{"compound": "Cs3Ag3P2", "space_group": "R-3m", "method": "r2SCAN", "calculated widest band gap in the vicinity of the Fermi level [eV]": 1.777, "calculated HOMO-LUMO energy gap ΔE_HL [eV]": 1.777}
{"compound": "rhombohedral AgInS2", "space_group": "No. 160", "system": "neutral In vacancy, 28 atoms per supercell", "method": "TM", "calculated widest band gap in the vicinity of the Fermi level [eV]": 1.016, "calculated HOMO-LUMO energy gap ΔE_HL [eV]": 0.000, "measured": "undoped AgInS2 (orthorhombic): band gap = 1.98 eV (bulk value)"}
{"compound": "MgHgSn2P4", "space_group": "I-4", "system": "Se substituting for P, 1 in 16", "method": "r2SCAN+rVV10", "calculated widest band gap in the vicinity of the Fermi level [eV]": 0.812, "calculated HOMO-LUMO energy gap ΔE_HL [eV]": 0.000}
{"compound": "monoclinic CaMg2Al2N4", "space_group": "No. 8", "system": "neutral Al vacancy (site 2 of 2), 27 atoms per supercell", "method": "PBEsol", "calculated widest band gap in the vicinity of the Fermi level [eV]": 1.894, "calculated HOMO-LUMO energy gap ΔE_HL [eV]": 0.000}
{"compound": "M-YNbO4", "method": "r2SCAN+rVV10", "calculated widest band gap in the vicinity of the Fermi level [eV]": 4.113, "calculated HOMO-LUMO energy gap ΔE_HL [eV]": 4.113, "measured": "band gap = 4.56 eV (monoclinic fergusonite, powder, 300 K, diffuse reflectance)"}
{"compound": "tetragonal BeCu2SnS4", "space_group": "No. 121", "system": "As at the S position, on 1 of 16 sublattice sites", "method": "HSE06", "calculated widest band gap in the vicinity of the Fermi level [eV]": 0.518, "calculated HOMO-LUMO energy gap ΔE_HL [eV]": 0.000}
{"compound": "monoclinic GeCu2O4", "space_group": "No. 15", "system": "Ti at the Ge position, on 1 of 4 sublattice sites", "method": "HSE06", "calculated widest band gap in the vicinity of the Fermi level [eV]": 3.213, "calculated HOMO-LUMO energy gap ΔE_HL [eV]": 3.213, "net spin magnetisation per cell [μ_B]": 0.000, "maximum local spin moment [μ_B]": 0.759}
{"compound": "CaGd2O4", "space_group": "Fd-3m", "system": "P substituting for O, 1 in 16", "method": "HISS", "remark": "doubtful", "calculated widest band gap in the vicinity of the Fermi level [eV]": 1.694}
{"compound": "rhombohedral Na2ZrTeO6", "space_group": "No. 148", "system": "In at the Zr position, on 1 of 4 sublattice sites", "method": "HSE06", "calculated widest band gap in the vicinity of the Fermi level [eV]": 3.935, "calculated HOMO-LUMO energy gap ΔE_HL [eV]": 0.000, "net spin magnetisation per cell [μ_B]": 1, "maximum local spin moment [μ_B]": 0.092}
{"compound": "β-HgS", "system": "Bi at the Hg position, on 1 of 16 sublattice sites", "method": "HSE06", "calculated widest band gap in the vicinity of the Fermi level [eV]": 0.880, "calculated HOMO-LUMO energy gap ΔE_HL [eV]": 0.000, "measured": "HgS (F-43m): optical gap = 0.54 eV (film, absorption edge from transmission and reflection)"}
{"compound": "ZrI3", "space_group": "P63/mcm", "system": "Te substituting for I, 16.7% Te", "method": "HSE06+D3(BJ)", "calculated widest band gap in the vicinity of the Fermi level [eV]": 0.305, "calculated HOMO-LUMO energy gap ΔE_HL [eV]": 0.000}
{"compound": "CdI2", "system": "Zn substituting for Cd in a sheet, 1 in 16", "method": "HSE06", "calculated widest band gap in the vicinity of the Fermi level [eV]": 3.460, "calculated HOMO-LUMO energy gap ΔE_HL [eV]": 3.460}